Simulation summary

formula & symmetry & system & functional & remark & result & experiment \\
\hline
CuInMn₂Se₄ & P4₂/nmc, no. 137 & - & DFT-PBE & - & density 4.59 g/cm³; energy above competing phases 44 meV/atom; cohesive energy 3.41 eV/atom & - \\
Tl2SeO3 & Cmc21 & - & DFT-r2SCAN & - & volume 21.4 Å³ per atom & - \\
S₃SnTl₂ & Pnma, no. 62 & - & DFT-r2SCAN & - & volume 27.2 Å³ per atom & S3SnTl2 (C2/m): volume = 27.15 Å³/atom (diffraction) \\
FeWCl6 & P2 & - & r2SCAN+U+rVV10 & the magnetic order is undecided & magnetic moment 0.25 μB per atom & - \\
CuLaMnNi₃ & P6₃/mmc, no. 194 & - & DFT-r2SCAN & - & density 7.99 g/cm³; energy above competing phases 57 meV/atom; cohesive energy 4.37 eV/atom; states at Fermi level 0.57 per eV per atom & - \\
AsNbRu & Pnma, no. 62 & non-spin-polarized & DFT-r2SCAN & - & density 9.72 g/cm³; cohesive energy 5.76 eV/atom; states at Fermi level 0.24 per eV per atom & - \\
Mg2NiTaO6 & R3 & - & r2SCAN+U & - & density 6.19 g/cm³; energy above competing phases 62 meV/atom & - \\
AsO₄Sc & P2₁/c, no. 14 & - & DFT-PBE & - & shear modulus 106.1 GPa; Young's modulus 265 GPa & - \\
As₂O₃Se₂Sr₂ & C2/c, no. 15 & - & DFT-r2SCAN & - & volume 21.5 Å³ per atom & - \\
I₅InSi & C2/c, no. 15 & - & r2SCAN+rVV10 & - & formation energy -0.43 eV per atom & - \\
Cs₂S₄TaTl & Aem2, no. 39 & wavelength: 2090 & crystal optics for second-harmonic generation (r2SCAN+rVV10's bands, shifted to HSE06's gap) & - & walk-off of the best phase-matched direction at 2090 nm 3.2 degrees; birefringence at 2090 nm 0.120; shortest phase-matched harmonic 473 nm & - \\
Al₃Hf₂Zr₂ & P6/mmm, no. 191 & non-spin-polarized & DFT-r2SCAN & - & formation energy -0.49 eV per atom & - \\
Cl₂CrO & Immm, no. 71 & - & r2SCAN+U & - & formation energy -1.38 eV per atom & - \\
BBa₃N₃ & P4/mmm, no. 123 & - & r2SCAN+rVV10 & - & volume 20.8 Å³ per atom & - \\
CoNiO₅SrY & P4mm, no. 99 & - & DFT-r2SCAN & - & magnetic moment 0.00 μB per atom & - \\
Ba₂CaO₆Po & R3̄, no. 148 & - & r2SCANh & - & magnetic moment 0.00 μB per atom & - \\